Calculated properties

[PBEsol] Nb2ZrMoO8 (space group Pmm2), +1.5% uniaxial strain along [010]: length of lattice vector a = 3.573 Å, lattice constant b = 3.485 Å, lattice parameter c = 9.939 Å, volumetric mass density = 6.721 g cm⁻³, average nearest-neighbour interatomic distance = 2.083 Å, shortest O nearest-neighbour distance = 2.045 Å
[PBE] Y3CoAu5 (space group R-3): length of lattice vector a = 8.477 Å, lattice parameter c = 18.14 Å
[PBEsol] CaF2 (space group P42/mnm, #136), at 2.5 GPa: length of lattice vector a = 5.082 Å, lattice parameter c = 3.521 Å, volumetric mass density = 2.852 g cm⁻³, average nearest-neighbour interatomic distance = 2.210 Å [observed: CaF2 (fluorite, Fm-3m) at ambient pressure: density 3.2 g/cm³ (colorless)]
[PBEsol] Hf3VO8 (space group C2/m), +2% uniaxial strain along [010]: length of lattice vector a = 9.390 Å, lattice constant b = 6.402 Å, lattice parameter c = 4.726 Å, volumetric mass density = 8.351 g cm⁻³, average nearest-neighbour interatomic distance = 1.994 Å, shortest Hf nearest-neighbour distance = 2.042 Å
[PBE] Fe2Pt3Ni3 (space group Cmmm), at 15 GPa: length of lattice vector a = 7.441 Å, lattice constant b = 7.467 Å, lattice parameter c = 3.557 Å, volumetric mass density = 14.67 g cm⁻³, average nearest-neighbour interatomic distance = 2.544 Å, shortest Ni nearest-neighbour distance = 2.508 Å
[PBE] TiPbSr2O6 (space group P4mm, #99): length of lattice vector a = 3.913 Å, lattice parameter c = 9.851 Å, volumetric mass density = 5.793 g cm⁻³, average nearest-neighbour interatomic distance = 2.103 Å, shortest Sr nearest-neighbour distance = 2.521 Å
[LDA] Fe2Ni4GeSi (space group P4/mmm), -1% biaxial strain in the (001) plane: length of lattice vector a = 3.466 Å, lattice parameter c = 7.022 Å, volumetric mass density = 8.804 g cm⁻³, average nearest-neighbour interatomic distance = 2.440 Å, shortest Fe nearest-neighbour distance = 2.437 Å, longest Fe bond length in the first coordination shell = 2.497 Å
[PBE] V2PBr (space group Amm2, #38) (remark: doubtful): length of lattice vector a = 6.352 Å
[PBEsol] Al4PAs2Sb (space group Pmm2), +1% biaxial strain in the (001) plane: length of lattice vector a = 4.105 Å, lattice constant b = 8.231 Å, lattice parameter c = 5.663 Å, volumetric mass density = 3.562 g cm⁻³, average nearest-neighbour interatomic distance = 2.452 Å, shortest P nearest-neighbour distance = 2.376 Å
[PBEsol] BaPbHf2O6 (space group Pmm2): length of lattice vector a = 4.155 Å, lattice constant b = 8.300 Å, lattice parameter c = 4.168 Å, volumetric mass density = 9.212 g cm⁻³, average nearest-neighbour interatomic distance = 2.185 Å
[PBEsol] TiHfSi2 (space group Cmmm, #65), at 20 GPa: length of lattice vector a = 3.625 Å, lattice constant b = 4.121 Å, lattice parameter c = 7.418 Å, volumetric mass density = 8.469 g cm⁻³, average nearest-neighbour interatomic distance = 2.559 Å, shortest Si nearest-neighbour distance = 2.525 Å
[PBEsol] GaAl5Sb3As3 (space group Pm), +0.5% uniaxial strain along [001]: length of lattice vector a = 7.241 Å, lattice constant b = 4.185 Å, lattice parameter c = 10.30 Å, volumetric mass density = 4.228 g cm⁻³, average nearest-neighbour interatomic distance = 2.532 Å, shortest Ga nearest-neighbour distance = 2.508 Å
[PBEsol] TiTaSiGe (space group Pmmm), -3% biaxial strain in the (001) plane: length of lattice vector a = 3.464 Å, lattice constant b = 4.468 Å, lattice parameter c = 7.788 Å, volumetric mass density = 9.078 g cm⁻³, average nearest-neighbour interatomic distance = 2.586 Å, shortest Si nearest-neighbour distance = 2.574 Å
[PBE] MnSO4 (space group Cmcm), +1.5% biaxial strain in the (100) plane: length of lattice vector a = 5.278 Å, lattice constant b = 8.300 Å, lattice parameter c = 7.027 Å, volumetric mass density = 3.259 g cm⁻³, average nearest-neighbour interatomic distance = 1.591 Å, shortest S nearest-neighbour distance = 1.475 Å [observed: MnSO4 (Cmcm): a = 5.267, b = 8.046, c = 6.848 Å (diffraction, on the paper's own axes); unstrained MnSO4 (α, Cmcm): density 3.46 g/cm³ (X-ray density, from lattice constants)]
[PBE] Mo3Fe5 (space group Im-3m, #229), +2.4% isotropic strain within the (111) plane: length of lattice vector a = 5.997 Å, volumetric mass density = 8.742 g cm⁻³, average nearest-neighbour interatomic distance = 2.525 Å, shortest Mo nearest-neighbour distance = 2.525 Å, longest Mo bond length in the first coordination shell = 2.620 Å, perpendicular strain ε⊥ along the (111) normal = -1.787 %
[PBEsol] VMnCS (space group P3m1, #156): length of lattice vector a = 2.926 Å, lattice parameter c = 11.33 Å, volumetric mass density = 5.928 g cm⁻³, average nearest-neighbour interatomic distance = 2.141 Å, shortest C nearest-neighbour distance = 2.034 Å, longest C bond length in the first coordination shell = 2.125 Å
[r²SCAN] Ta2Al3C4 (space group P63/mmc), -1% biaxial strain in the (11-20) plane: length of lattice vector a = 3.263 Å, lattice parameter c = 21.28 Å, volumetric mass density = 8.239 g cm⁻³, average nearest-neighbour interatomic distance = 2.039 Å, shortest Ta nearest-neighbour distance = 2.194 Å, longest Ta bond length in the first coordination shell = 2.446 Å
[PBEsol] RhMnGe (space group P-62m, #189), ε_[1-100] = -1%, uniaxial: length of lattice vector a = 6.433 Å, lattice parameter c = 3.575 Å, volumetric mass density = 8.909 g cm⁻³, average nearest-neighbour interatomic distance = 2.498 Å, shortest Rh nearest-neighbour distance = 2.426 Å, longest Rh bond length in the first coordination shell = 2.445 Å [observed: unstrained RhMnGe (C22 type, P-62m): a = 6.55, c = 3.56 Å]
[PBE] MnCuO2 (space group P4/mmm, #123), at 4.5 GPa: length of lattice vector a = 2.912 Å, lattice parameter c = 4.740 Å, volumetric mass density = 6.216 g cm⁻³, average nearest-neighbour interatomic distance = 2.059 Å, shortest Cu nearest-neighbour distance = 2.059 Å, longest Cu bond length in the first coordination shell = 2.059 Å [observed: MnCuO2 (crednerite, C2/m) at ambient pressure: density 5380 kg/m³]
[PBEsol] Hg5Cd2Te7 (space group R3m, #160): length of lattice vector a = 4.609 Å, lattice parameter c = 78.78 Å, volumetric mass density = 7.290 g cm⁻³, average nearest-neighbour interatomic distance = 2.818 Å
[PBEsol] scheelite-type WSrO4, ε_[001] = +3.6%, uniaxial: length of lattice vector a = 5.375 Å, lattice parameter c = 12.27 Å, volumetric mass density = 6.287 g cm⁻³, average nearest-neighbour interatomic distance = 1.929 Å, shortest W nearest-neighbour distance = 1.798 Å, longest W bond length in the first coordination shell = 1.798 Å [observed: unstrained WSrO4 (scheelite, I41/a): density 6.35 g/cm³ (calculated from X-ray cell); unstrained WSrO4 (tetragonal, I41/a): a = 5.411, c = 11.924 Å]
[PBEsol] Pt4GeSi (space group P-6m2, #187), at 2.5 GPa: length of lattice vector a = 4.133 Å, lattice parameter c = 5.985 Å, volumetric mass density = 16.52 g cm⁻³, average nearest-neighbour interatomic distance = 2.525 Å, average Pt-site bond length (first coordination sphere) = 2.761 Å
[PBE] Ti8Fe7Al15 (space group Imm2): length of lattice vector a = 8.420 Å, lattice constant b = 8.464 Å, lattice parameter c = 11.96 Å
[PBEsol] Ta2GeTe (space group Imm2, #44), -1.5% isotropic strain within the (010) plane: length of lattice vector a = 3.473 Å, lattice constant b = 3.670 Å, lattice parameter c = 11.74 Å, volumetric mass density = 12.48 g cm⁻³, average nearest-neighbour interatomic distance = 2.651 Å, shortest Ge nearest-neighbour distance = 2.606 Å
[PBEsol] Al5GaP6 (space group Cm, #8): length of lattice vector a = 16.84 Å, lattice constant b = 3.866 Å, lattice parameter c = 7.731 Å, volumetric mass density = 2.647 g cm⁻³, average nearest-neighbour interatomic distance = 2.366 Å, ∠(a, c) of the conventional cell = 103.3 degrees
[PBEsol] CoW5 (space group Cmmm, #65), at 7.5 GPa: length of lattice vector a = 3.146 Å, lattice constant b = 12.89 Å, lattice parameter c = 4.322 Å, volumetric mass density = 18.53 g cm⁻³, average nearest-neighbour interatomic distance = 2.628 Å, shortest W nearest-neighbour distance = 2.627 Å
[LDA] Sn2K2Se5 (space group C2/c, #15): length of lattice vector a = 11.40 Å, lattice constant b = 7.944 Å, lattice parameter c = 11.77 Å, volumetric mass density = 4.647 g cm⁻³, average nearest-neighbour interatomic distance = 2.699 Å, ∠(a, c) of the conventional cell = 107.7 degrees
[r²SCAN] SiGe (space group Ama2, #40), ε_[100] = -1.6%, uniaxial: length of lattice vector a = 3.862 Å, lattice constant b = 11.15 Å, lattice parameter c = 7.850 Å, volumetric mass density = 3.959 g cm⁻³, average nearest-neighbour interatomic distance = 2.374 Å, shortest Si nearest-neighbour distance = 2.364 Å
[PBEsol] WIn6O12 (space group R-3, #148): length of lattice vector a = 9.500 Å, lattice parameter c = 8.938 Å, volumetric mass density = 7.592 g cm⁻³, average nearest-neighbour interatomic distance = 2.020 Å, shortest W nearest-neighbour distance = 1.932 Å, longest W bond length in the first coordination shell = 1.932 Å [observed: a = 9.494, c = 8.952 Å]
[PBE] Pt2Si3 (space group P63/mmc, #194): length of lattice vector a = 3.939 Å, lattice parameter c = 12.09 Å, volumetric mass density = 9.699 g cm⁻³, average nearest-neighbour interatomic distance = 2.478 Å, shortest Pt nearest-neighbour distance = 2.434 Å, longest Pt bond length in the first coordination shell = 2.731 Å [observed: Pt2Si3 (P63/mmc): a = 3.841, c = 11.924 Å (film, X-ray diffraction)]
[PBE] VBiN2F2 (space group Cmmm, #65): length of lattice vector a = 6.718 Å, lattice constant b = 7.504 Å, lattice parameter c = 3.352 Å, volumetric mass density = 6.406 g cm⁻³, average nearest-neighbour interatomic distance = 2.002 Å, shortest F nearest-neighbour distance = 2.111 Å
[PBEsol] Al2In2N3As (space group Cm, #8), ε_[010] = +2.4%, uniaxial: length of lattice vector a = 11.27 Å, lattice constant b = 3.605 Å, lattice parameter c = 6.151 Å, volumetric mass density = 5.388 g cm⁻³, average nearest-neighbour interatomic distance = 2.031 Å, shortest Al nearest-neighbour distance = 1.877 Å